Calculated properties

PW91 predicts that face-centered cubic Ni (111) (film thickness 8.0 Å) has a work function of 5.12 eV. Experimentally, it has a work function of 5.35 eV (fcc, (111) face).
PBE+D3(BJ) predicts that an isolated sheet of S3Sb2 [C2/m, No. 12] (2-layer-thick film) has a cleavage energy of 0.31 J/m².
MACE-MPA-0 (machine-learned potential) predicts that a neutral Ga vacancy defect (VGa) (site 2 of 2) in AlGa2InO6 [R3, No. 146] (40-atom cell, chemical potentials of the pure elements) has a formation energy of 8.38 eV.
SevenNet-0 (machine-learned potential) predicts that CuNa2O8W2 [P-1, No. 2] has a bulk modulus of 56 GPa.
r²SCAN predicts that a neutral Hf vacancy defect (VHf) in ordered Hf0.5Ti0.5O2 [P-421m, No. 113] (supercell size: 24 atoms) has a net spin moment of the cell of 4 μB and a largest spin moment on one atom of 0.829 μB.
GGA-PBEsol predicts that N3Ti2Zr (110) [I4/mmm, No. 139] (film thickness 8.7 Å) has a surface energy of 1.45 J/m².
PET-MAD-S 1.6 (machine-learned potential) gives CNZr2 [P4/mmm, No. 123] a formation energy of -1.57 eV per atom.
revPBE predicts that LiIn2 [P-3m1] has a density of states within about 0.4 eV of the Fermi level of 0.362 states/eV per atom.
revPBE+D3 predicts that Al3C2GaO2 [Pm, No. 6] has a computed band gap of 0.00 eV.
GGA-PBE gives Al substituting for Si (site 1 of 3) in Si3GeO8 [P1] (1 in 6) a net spin moment of the cell of 1 μB and a largest spin moment on one atom of 0.187 μB.
LDA predicts that orthorhombic B2Mo2Ni has a volume of 9.9 Å³ per atom. As measured, it has a volume of 10.23 Å³/atom (diffraction).
rev-vdW-DF2 gives an isolated sheet of BiSbSeTe2 [C2/m, No. 12] (2-layer-thick film) an ionization potential of 5.16 eV.
GGA-PBE predicts that Ga2GeO7Si (010) [Cm, No. 8] (film thickness 8.1 Å) has a computed smallest direct gap of 2.026 eV.
GGA-PBE gives SnSi7 [Cm] a computed widest gap near the Fermi level of 0.284 eV and a computed gap between filled and empty levels of 0.284 eV.
vdW-DF2 gives a sheet of β-GaS [P63/mmc] (2 layers) a computed smallest direct gap of 1.337 eV. In experiments on bulk GaS (P63/mmc), the smallest direct gap is 2.8 eV (298 K, approximate one-photon absorption edge).
GGA-PBE predicts that NdO [Fm-3m, No. 225] has a net magnetic moment of 1.82 μB per atom.
GGA-PBEsol predicts that Zr2SnGeO8 [I-42m] (remark: doubtful: it includes the strain energy of another functional's geometry) has an energy of mixing from Zr3GeO8 and Sn3GeO8 in the I-42m structure of 19.26 meV/atom.
GGA-PBEsol predicts that the (110) surface of RuNiAl2 [P4/mmm] (10.5 Å film) has a density of states within about 0.2 eV of the Fermi level of 0.526 states/eV per atom.
GGA-PBE predicts that antifluorite Na2Se has a volume of 27.3 Å³ per atom. As measured, it has a volume of 26.31 Å³/atom (diffraction).
HSE03 predicts that γ-O2Te (010) (film thickness 5.1 Å) has an ionization potential of 6.64 eV.
LDA gives an isolated sheet of alpha-GeS (number of layers: 1) a cleavage energy of 0.60 J/m².
RPBE predicts that θ-Al2O3 (100) (film thickness 11.6 Å) (remark: doubtful: it includes the strain energy of another functional's geometry) has a surface energy of 0.43 J/m². In experiments on Al2O3 (phase not stated), the mean surface energy is 0.9 J/m².
GGA-PBEsol gives HgSnTi2 (110) [Pmmm, No. 47] (film thickness 4.8 Å) a density of states within about 0.2 eV of the Fermi level of 1.289 states/eV per atom.
AM05 gives AlCu (10-10) [R-3m, No. 166] (film thickness 5.6 Å) a density of states within about 0.2 eV of the Fermi level of 0.335 states/eV per atom.